First-principles data

[PET-OMat-S (machine-learned potential)] CsCl-type ZnAu, pressure: 5 GPa: volume = 16 Å³ per atom [lab value: ZnAu (Pm-3m) at ambient pressure: volume = 15.48 Å³/atom (diffraction)]
[SevenNet-l3i5 (machine-learned potential)] B11 TiAu [P4/nmm]: volume = 17 Å³ per atom [lab value: TiAu (Pm-3m): volume = 17.23 Å³/atom (diffraction)]
[PBEsol] TiSiO4 [P2], -0.5% biaxial strain in the (001) plane: volume = 16 Å³ per atom
[r2SCAN] ordered Ta0.2Nb0.8N [Amm2], (001) in-plane biaxial strain of +1.5%: volume = 11 Å³ per atom